Simulation summary

RPA gives AlB2-type TbB2 (on the r2SCAN structure) a formation energy of -0.65 eV per atom. r2SCANh gives Laves phase CsBi2 (Fd-3m) a volume of 38.9 Å³ per atom. rev-vdW-DF2 gives β-AgI (P63mc) an elastic constant C33 of 42.7 GPa, an elastic constant C44 of 3.7 GPa and an elastic constant C66 of 3.8 GPa. Experiment gives AgI (P63mc) a C33 of 35.4 GPa (β, single crystal, 298 K, constant electric field), a C44 of 3.73 GPa (295 K) and a C66 of 3.99 GPa (wurtzite, 298 K). r2SCAN0 gives L10 PtHg a lattice constant a of 2.991 Å and a lattice constant c of 3.872 Å. When it is measured, a = 2.971, c = 3.825 Å (diffraction). r2SCAN+D3 predicts that In2Te3 (Imm2) has a lattice constant a of 4.382 Å, a lattice constant b of 13.199 Å and a lattice constant c of 6.260 Å. B3LYP predicts that MnSO4 (Cmcm) has a calculated least direct gap of 5.84 eV. revPBE predicts that orthorhombic PrScO3 has a formation energy of -3.27 eV per atom. revPBE gives Cu2MnAl Heusler alloy a magnetic moment of 0.89 μB per atom. Measurements on Cu2MnAl (Fm-3m) find a saturation moment per atom of 1.02 μB (0 K). optB88-vdW gives argutite (GeO2) a volume of 9.6 Å³ per atom. As measured, it has a volume of 9.26 Å³/atom (diffraction). LAK gives Cd12Ge17B8O58 (P-4) (on the r2SCAN structure) a calculated band gap of 2.84 eV. Experiment gives Cd12Ge17B8O58 (phase not stated) a band gap of 4.27 eV (powder). r2SCAN+D3 gives NbN (Fm-3m) an isotropic shear modulus of 136 GPa, an isotropic Young's modulus of 359 GPa, an isotropic Poisson's ratio of 0.321, an elastic constant C11 of 733 GPa, an elastic constant C12 of 135 GPa and an elastic constant C13 of 135 GPa. Experiment gives it a shear modulus of 165 GPa (Voigt average of elastic constants measured by neutron scattering), a Young's modulus of 360 GPa (cubic, 298 K), a Poisson's ratio of 0.26 (sound velocity), a C11 of 608 GPa (295 K, neutron scattering) and a C12 of 134 GPa (295 K, neutron scattering). HISS predicts that Na2ZnGe2S6 (Cc) (on the r2SCAN structure) has a calculated band gap of 3.97 eV. Experimentally, Na2ZnGe2S6 (Cc) has a band gap of 3.25 eV.